Computed values

AlPSiS (space group P3m1, #156) by HSE06+D3 → atomic volume 22 Å³ per atom
SrPdPt2O6 (space group Cmmm) by PBEsol+DMFT → calculated E_gap 0.6 eV
BiSb3S4Se2 (space group Cm) by r²SCAN+rVV10 → CBM effective mass 0.24 mₑ
SnCaN2O8 (space group C2/m, #12) by revTPSS → calculated E_gap 3.0 eV
WRuO5 (space group I4mm, #107) by PBEsol+DMFT → maximum PM-phase persistent d-shell moment 0.992 Bohr magnetons, largest instantaneous d-electron local moment 1.738 Bohr magnetons, quasi-particle mass in units of the bare band mass 2.096
ordered GeS0.4Se0.6 (space group R-3m, #166) by DFT-LDA → atomic volume 20 Å³ per atom
In4N2PAs (space group R3m, #160) by HISS → N(E) within ~0.2 eV of E_F 0.068 states/eV per atom
Sr2KO6I (space group R-3, #148) by r2SCAN meta-GGA → orientationally averaged effective hole mass (harmonic average) 2.696 mₑ
Zn4Au4Y2CaSr (space group C2/m, #12), (001) biaxial strain, ε = -2.4% by HISS (remark: doubtful: the average over energy may be far from the value at the Fermi level itself, and can even change the other way) → N(E) within ~0.4 eV of E_F 0.494 states/eV per atom
Pt2PdCoN (space group P4/mmm, #123) by DFT-LDA → atomic volume 12 Å³ per atom
VTaTi2C2 (space group Cm, #8) by r²SCAN+SOC → N(E) within ~0.2 eV of E_F 0.711 states/eV per atom
CdZr5 (space group Cmmm, #65) by r2SCAN meta-GGA (remark: without LO-TO splitting) → highest phonon wavenumber at q = 0 (without LO–TO splitting) 189 cm-1
ordered IrSi1.5Ge0.5 (space group Pm, #6) by r2SCAN meta-GGA → N(E) within ~0.4 eV of E_F 0.330 states/eV per atom, frequency of the highest optical mode at Γ in the computed cell 453.4 cm-1, energy relative to the composition-weighted average of IrGe2 and IrSi2 in their Pnnm forms -3.242 meV atom⁻¹
rocksaline MoMgN2, (0001) biaxial strain, ε = +1% by optB88-vdW → atomic volume 10 Å³ per atom; vs measured: unstrained MoMgN2 (P63/mmc): volume = 9.68 Å³/atom (298 K, diffraction)
Hf5Se (space group C2/m, #12), at the lattice parameters of Hf5Te by r2SCAN meta-GGA → mean nearest-neighbour (NN) spacing 3.036 Å, mean bond length between the Se site and its 12 nearest neighbours 3.186 Å
TiW3N4 (space group P-6m2) by HSEsol → calculated E_gap 0.0 eV
Sr2Ir2GaGe (space group P4mm) by GGA-PBEsol → a-axis lattice constant 4.261 Å, c-axis lattice parameter 7.491 Å, density 8.571 g/cm³, mean nearest-neighbour (NN) spacing 2.721 Å
As3BN4 (space group P-43m, #215), at the lattice parameters of In3BN4 by sX-LDA → calculated E_gap 0.0 eV
InAl3NSb3 (space group R3m) by SevenNet-0 (machine-learned potential) → formation enthalpy -0.1 eV per atom
Sn2SiGe (space group Imm2) by HSE12 → atomic volume 28 Å³ per atom
ZnHg2Cd2S5 (space group I-4m2, #119), (001) biaxial strain, ε = -1.5% by Stillinger-Weber (force field) → atomic volume 23 Å³ per atom
BiSbSSe2 (space group C2/m, #12) by rVV10 → calculated E_gap 0.0 eV
Fe3PtMn2 (space group Cmmm), on the lattice of Fe3PtPd2 by optB88-vdW → net magnetic moment μ 2.4 Bohr magnetons per atom
CaIrSn (space group P4/nmm), at 4.5 GPa by GGA-PBEsol → lowest optical-branch frequency at the BZ center (negative for an imaginary mode) 90.17 cm-1
SnHgAu2SSe3 (space group Cm, #8) by GGA-PBEsol (remark: doubtful) → mean nearest-neighbour (NN) spacing 2.474 Å
NbRh (space group P4/mmm), +1.2% shear strain between [100] and [001] by HSE06 hybrid DFT → N(E) within ~0.2 eV of E_F 0.685 states/eV per atom, ⟨v_F⟩ 7.191 10⁵ m/s, strain energy 0.853 meV atom⁻¹, shear stress σ_s 1.450 GPa
delafossite CuYO2 (space group R-3m, #166), (11-20) biaxial strain, ε = -2% by r2SCAN meta-GGA → total (electronic + ionic) dielectric constant 10
Ag4IClBr2 (space group I-4, #82) by GGA-PBEsol → atomic volume 29 Å³ per atom
MnCaS2O8 (space group C2/m, #12), at the lattice parameters of CaCoS2O8 by GGA-PBEsol → net magnetic moment μ 0.4 Bohr magnetons per atom
ZrTe2 (space group Fd-3m, #227), at the lattice parameters of TiTe2 by r2SCAN meta-GGA → mean nearest-neighbour (NN) spacing 2.863 Å, mean bond length between the Zr site and its 6 nearest neighbours 2.863 Å
SnMn (space group P213, #198), at the lattice parameters of MnGe by optB86b-vdW → net magnetic moment μ 0.9 Bohr magnetons per atom
Mo2WS5Te (space group P3m1, #156), (0001) biaxial strain, ε = -0.5% by PBEsol+DMFT → maximum PM-phase persistent d-shell moment 0.000 Bohr magnetons, largest instantaneous d-electron local moment 1.749 Bohr magnetons